crystal, space group, system, experimental value, theory, remark, volume [Å³ per atom]
PdNi, "R3̄m, No. 166", -, -, SevenNet-0 (machine-learned potential), -, 13.4
cubic perovskite BaTiO₃, -, -1% biaxial strain in the (111) plane, unstrained BaTiO3 (Pm-3m): volume 12.86 Å³/atom (diffraction), DFT (PBEsol), -, 12.4
Sc2TaNbO8, P2, -1.5% uniaxial strain along [001], -, DFT (PBE), -, 11.8
ordered W₀.₅Mo₀.₅Al₅, "P312, No. 149", +1% biaxial strain in the (10-10) plane, -, EAM (force field), -, 17.2
ordered W₀.₅Mo₀.₅Te₂, "Pmma, No. 51", +0.5% uniaxial strain along [001], -, rVV10, -, 26.7
W₅Mo₂, "I4/mmm, No. 139", -, -, EAM (force field), -, 15.9
ordered Sn₀.₅Si₀.₅O₂, "Cmmm, No. 65", +1% uniaxial strain along [100], -, PBE+D3, -, 10.4
LiMnO₂, "Fddd, No. 70", -2.25% biaxial strain in the (001) plane, unstrained LiMnO2 (Pmmn): volume 9.24 Å³/atom (diffraction), SevenNet-0 (machine-learned potential), -, 9.6
BiTe, R-3m, -0.5% biaxial strain in the (0001) plane, unstrained BiTe (P-3m1): volume 33.89 Å³/atom (diffraction), MACE-MPA-0 (machine-learned potential), doubtful: it relaxed to a cell whose proportions differ from the given one's by over 8%, 34.3
P4S5, P21/m, at 1 GPa, P4S5 (P21/m) at ambient pressure: volume 23.20 Å³/atom (diffraction), rev-vdW-DF2, -, 21.3
Sn₂PbSi, "R3m, No. 160", -, -, rev-vdW-DF2, -, 33.3
ordered PtGe₀.₂₅Si₀.₇₅, "Pm, No. 6", -2.4% uniaxial strain along [100], -, PET-OMat-S (machine-learned potential), -, 15.6
SnBi₄Te₇, "P3̄m1, No. 164", -, -, GFN1-xTB (tight binding), -, 29.4
Al₂Ga₄P₃As₃, "P1, No. 1", -, -, r2SCAN+D3(BJ)-ATM, -, 21.3
NaCl-type LaAs, -, -, volume 29.09 Å³/atom (diffraction), DFT (LDA), -, 28.0
GeTi₃O₈, "R3m, No. 160", +2.4% biaxial strain in the (0001) plane, -, PET-OMAD-S (machine-learned potential), -, 23.8
Hf₂ZrSiO₈, "P4̄m2, No. 115", -, -, MACE-MPA-0 (machine-learned potential), -, 11.0
LiC, "Immm, No. 71", -, volume 11.99 Å³/atom (diffraction), DFT (PBE), -, 11.9
δ-Pd₂Al₃, -, -, -, DFT (r2SCAN), -, 15.9
hcp Rh, "P6₃/mmc, No. 194", -1% uniaxial strain along [0001], unstrained Rh (Fm-3m): volume 13.75 Å³/atom (diffraction), MEAM (force field), -, 13.7
AuCuIn₂, "P3̄m1, No. 164", -, -, DFT (PBE), -, 21.3
Zn₆B₂C₃O₃, "Pmm2, No. 25", -, -, DFT (LDA), -, 11.0
ZrSi5C5Sn, Cm, -, -, DFT (PBE), -, 13.2
zinc-blende GaSb, F-43m, +0.75% biaxial strain in the (110) plane, -, DFT (PBEsol), -, 29.7
TiSi₅N₈, "I4̄, No. 82", at 3 GPa, -, DFT (LDA), -, 9.8
hexagonal LaBr₃, "P6₃/m, No. 176", -, volume 30.98 Å³/atom (diffraction), DFT (r2SCAN), -, 31.8
TlSe, "Pm3̄m, No. 221", -, TlSe (I4/mcm): volume 28.02 Å³/atom (diffraction), DFT (LDA), -, 23.5
ScN, "P6₃/mmc, No. 194", -, ScN (Fm-3m): volume 11.46 Å³/atom (diffraction), DFT (PBE), -, 11.9
PbCdSn₂S₄, "C2/m, No. 12", -0.75% biaxial strain in the (100) plane, -, MACE-MPA-0 (machine-learned potential), -, 25.2
CdSiN2, R3m, -, -, vdW-DF-C09, -, 12.3
Co₂Pd₃Zn₈, "I4̄3m, No. 217", -, -, DFT (PBE), -, 14.0
Ba₂SrPbO, "P4/mmm, No. 123", +1.2% biaxial strain in the (001) plane, -, PET-MAD-S 1.6 (machine-learned potential), -, 31.7